Simulation summary

| compound | space group | case | theory | remark | result | experiment |
|---|---|---|---|---|---|---|
| monoclinic Pb4SSeTe2 | #6 | - | r2SCAN+rVV10 | - | hole conductivity effective mass (directional harmonic mean) 0.179 m_0 | - |
| orthorhombic TaNbP2 | #44 | - | r2SCAN | - | atomic volume 15.8 A^3/atom | - |
| trigonal InAuSb2 | #156 | - | PBE | - | formation energy from the elements 0.07 eV/atom | - |
| trigonal Ga4TeSe3 | #156 | +1% isotropic strain within the (0001) plane | HSE06@PBE | - | theoretical direct band gap 0.829 eV | - |
| hexagonal TiPdGe | #189 | - | r2SCAN | - | density of states within about 0.2 eV of the Fermi energy 0.446 states/eV per atom | - |
| rhombohedral Al5P2As3 | #160 | - | PBEsol | - | hole conductivity effective mass (directional harmonic mean) 0.285 m_0; Hill shear modulus 41.87 GPa; Young's modulus (Voigt–Reuss–Hill average) 106.5 GPa; C11 141.9 GPa; C12 50.14 GPa | - |
| tetragonal Ag5FCl4 | #139 | ε_biax = +3% in the (100) plane, all other strains zero | PET-OMAD-S (machine-learned potential) | - | E_strained − E_unstrained 12.24 meV/atom; average in-plane stress (tensile positive) 2.961 GPa | - |
| orthorhombic Ti3MoN2 | #44 | +0.75% uniaxial deformation along [010] | PBEsol | - | density of states within about 0.2 eV of the Fermi energy 0.716 states/eV per atom; E_strained − E_unstrained 0.656 meV/atom; σ (uniaxial, tension positive) 2.199 GPa | - |
| α-Sr3P2O8 | - | - | r2SCAN | - | a-axis lattice constant 5.394 Å; c-axis length 19.82 Å; mass density 4.517 g/cm³; average nearest-neighbor distance 1.758 Å; minimum distance from Sr to its nearest neighbors 2.441 Å; maximum distance from Sr to its first-shell neighbors 2.752 Å | a = 5.378, c = 19.754 Å (diffraction), density = 4.53 g/cm³ (trigonal) |
| ferroelectric LiTaO3 | R3c | +2.4% biaxial strain in the (0001) plane | SevenNet-l3i5+D3(BJ) (machine-learned potential) | - | E_strained − E_unstrained 8.325 meV/atom; average in-plane stress (tensile positive) 5.102 GPa | - |
| monoclinic titanium orthosilicate | #5 | - | rigid-ion Morse (force field) | without LO-TO splitting | highest Γ-point phonon frequency 1066 cm^-1 | - |
| tetragonal HfVN2 | #123 | - | LAK | doubtful | density of states within about 0.2 eV of the Fermi energy 0.767 states/eV per atom; avg. Fermi velocity v_F 4.107 10⁵ m/s | - |
| orthorhombic CrAlF5 | #71 | - | RPBE | - | density of states within about 0.2 eV of the Fermi energy 0.126 states/eV per atom; degree of spin polarisation around E_F 100 %; maximum site-projected spin moment 3.757 μ_B | - |
| CaAu2O4 | I41/a | on the lattice of SrAu2O4 | r2SCAN | doubtful | hole conductivity effective mass (directional harmonic mean) 2.259 m_0 | - |
| monoclinic Ti2TaNbW4 | #10 | +0.75% uniaxial deformation along [100] | PBEsol | - | maximum distance from Ti to its first-shell neighbors 2.791 Å; mean strain normal to the load axis -0.268 % | - |
| TiNbO4 | I-4m2 | at 7.5 GPa | MACE-MPA-0 (machine-learned potential) | - | atomic volume 11.9 A^3/atom | - |
| monoclinic La3LuO6 | #8 | - | PBE | doubtful | CBM effective mass 1.84 m_0 | - |
| monoclinic TaW | #10 | +0.5% uniaxial deformation along [100] | PBEsol | - | atomic volume 16.5 A^3/atom | - |
| rhombohedral Ti2SiN | #166 | +1.5% isotropic strain within the (11-20) plane | r2SCAN | - | c-axis length 19.83 Å; mass density 4.483 g/cm³; average nearest-neighbor distance 2.244 Å; minimum distance from Si to its nearest neighbors 2.731 Å; maximum distance from Si to its first-shell neighbors 3.008 Å; ε_⊥ (normal to the (11-20) plane) -1.343 % | - |
| WMoS4 | - | nanosheet, uniaxial ΔL/L_0 = +2% along the in-plane direction orthogonal to a shortest lattice vector | r2SCAN | - | theoretical direct band gap 1.730 eV | - |
| WTeO6 | R-3 | +3% biaxial strain in the (0001) plane | PBE | - | ε_⊥ (normal to the (0001) plane) -1.308 % | - |
| Cd2HgS2Se | P3m1 | -0.8% biaxial strain in the (0001) plane | Stillinger-Weber (force field) | - | atomic volume 25.6 A^3/atom | - |
| Hf3WGe3Si5 | P2 | - | PET-OMAD-S (machine-learned potential) | without LO-TO splitting | highest Γ-point phonon frequency 369 cm^-1 | - |
| AlCl3 | C2/m | +2.4% biaxial strain in the (001) plane | r2SCAN+D3(BJ)-ATM | - | CBM effective mass 1.17 m_0 | - |